First-principles data

HSE gives magnesium metastannate [Pna2$_{1}$] a computed band gap of 4.12 eV. When MgSnO3 (phase not stated) is measured, the optical gap is 3.38 eV (film, direct allowed, spray-deposited from 1:1 Mg:Sn solution, annealed at 500 C, Tauc plot). DD-RSH-CAM with spin-orbit coupling gives TaNbO5 [Pnma] a computed band gap of 5.57 eV. DD-RSH-CAM with spin-orbit coupling gives CdZn3S4 [P-43m] a computed band gap of 3.57 eV. Experimentally, Cd0.25Zn0.75S (alloy, P63mc) has a band gap of 3.2 eV (film, optical absorption). r2SCAN0 gives cadmium fluoride [P4$_{2}$/mnm] a computed band gap of 6.18 eV. Experiment gives CdF2 (Fm-3m) a band gap of 7.8 eV (an indirect gap, at an unstated temperature).